First-principles data

rSCAN predicts that a sheet of CuBr (on the lattice of CuI) has an ionisation energy of 5.38 eV. WC gives YNiC2 (Amm2) an average DOS within approximately ±0.2 eV of the Fermi level of 0.322 states/eV per atom and an avg. Fermi velocity v_F of 3.540 10⁵ m/s. PET-MAD-S 1.6 (machine-learned potential) predicts that CsCl-type AgY (remark: without LO-TO splitting) has a highest Γ-point phonon frequency of 116 cm^-1. DFT-PBEsol gives InScAl2N4 (Cm) an average Sc-site bond length (4 nearest neighbors) of 2.056 Å. DFT (LDA) predicts that ordered Cd0.5Zn0.5S (P-4m2) (remark: without LO-TO splitting) has a highest Γ-point phonon frequency of 317 cm^-1. DFT-PBEsol predicts that As2O5 (Fdd2) (+1.2% biaxial strain in the (100) plane) has a mean atomic volume of 15.7 Å³/atom. Experiment gives unstrained As2O5 (P212121) a volume of 12.07 Å³/atom (diffraction). HSE06@PBE predicts that LaLi2AlO4 (C2/m) (at 10 GPa) has a calculated direct band gap of 4.314 eV. DFT-PBEsol predicts that Mo3InSe3 (P63/m) (uniaxially strained by -3% along [11-20]) has a calculated E_g of 0.00 eV. In experiments on unstrained Mo3InSe3 (P63/m), the band gap is 0 eV (a metal, no gap). DFT-PBE gives Zn3InAlO6 (R3m) (-2% biaxial strain parallel to (0001)) a lattice constant a of 3.229 Å, a cell parameter along the c axis of 42.59 Å, a ρ of 5.621 g/cm³, a mean NN distance of 1.971 Å, a distance from oxygen to the closest atom in its first coordination shell of 1.864 Å and a longest O bond length in the first coordination shell of 2.189 Å. DFT-r2SCAN gives CaAl2Si2 (P-3m1) (+3% biaxial strain parallel to (0001)) an average DOS within approximately ±0.2 eV of the Fermi level of 0.123 states/eV per atom, an elastic strain energy of 19.07 meV atom⁻¹ and a mean in-plane stress σ_∥ (positive = tensile) of 4.587 GPa. DFT-PBEsol predicts that LiTi8O13 (R-3) (under 2 GPa) has a change in cell volume of -1.144 %. SevenNet-0 (machine-learned potential) gives Zr2WHfSi4 (Pm) a mean atomic volume of 16.8 Å³/atom. DFT (LDA) gives ordered Zr0.5Ti0.5O2 (P21/c) a calculated E_g of 2.09 eV. As measured, Zr0.5Ti0.5O2 (alloy, Pbcn) has a band gap of 3.65 eV (diffuse reflectance at room temperature). DFT-PBE predicts that SnGeSi (Cm) (+1.6% biaxial strain parallel to (001)) has an elastic strain energy of 4.433 meV atom⁻¹ and a mean in-plane stress σ_∥ (positive = tensile) of 1.722 GPa. PET-MAD-S 1.6 (machine-learned potential) predicts that In4AlP2Sb3 (R3m) has a mean atomic volume of 30.0 Å³/atom. LAK gives TiHfCN (Pm) (+0.8% uniaxial strain along [001]) a calculated E_g of 0.00 eV. BLYP gives Al2NbRu3 (P4/mmm) (remark: doubtful: it includes the strain energy of another functional's geometry) a ΔH_f of -0.57 eV per atom. PBE+D3(BJ) gives gallium phosphide an average electronic part of the relative permittivity of 10.31, a directionally averaged long-wavelength refractive index of 3.211 and an optical birefringence (extraordinary minus ordinary) of 0.000. In the lab, it shows an electronic permittivity of 9.11 and a refractive index of 3.31. DFT-PBE gives AgSbS2 (R3m) a mean atomic volume of 24.1 Å³/atom. As measured, AgSbS2 (C2/c) has a volume of 23.17 Å³/atom (diffraction). HSE06@PBE gives a sheet of antimony selenide a CBM depth below vacuum of 4.13 eV. DFT-PBE gives HfZrO4 (P-4m2) (+0.8% biaxial strain in the (001) plane) an average electronic part of the relative permittivity of 5.270, a directionally averaged long-wavelength refractive index of 2.296 and an optical birefringence (extraordinary minus ordinary) of -0.156. vdW-DF-cx predicts that Li2CuAs (Fm-3m) (remark: doubtful: the cell is unstable against strain in DFT) has an elastic stiffness constant C11 of 37.79 GPa, an elastic stiffness constant C12 of 61.22 GPa and an elastic stiffness constant C44 of 61.60 GPa. DFT-r2SCAN gives Cu12Sn3Sb (Pmm2) (+1.5% biaxial strain in the (001) plane) an average DOS within approximately ±0.4 eV of the Fermi level of 0.228 states/eV per atom and a mean in-plane stress σ_∥ (positive = tensile) of 1.236 GPa. PW91 gives NiFe (R-3m) an average DOS within approximately ±0.2 eV of the Fermi level of 0.905 states/eV per atom, an avg. Fermi velocity v_F of 3.520 10⁵ m/s, a spin polarisation in the vicinity of the Fermi level of -45.14 % and a largest atomic spin magnetic moment of 2.402 Bohr magnetons. Experimentally, NiFe (alloy, Fm-3m) has an ordered moment of 2.6 μB (for Fe, neutron diffuse scattering).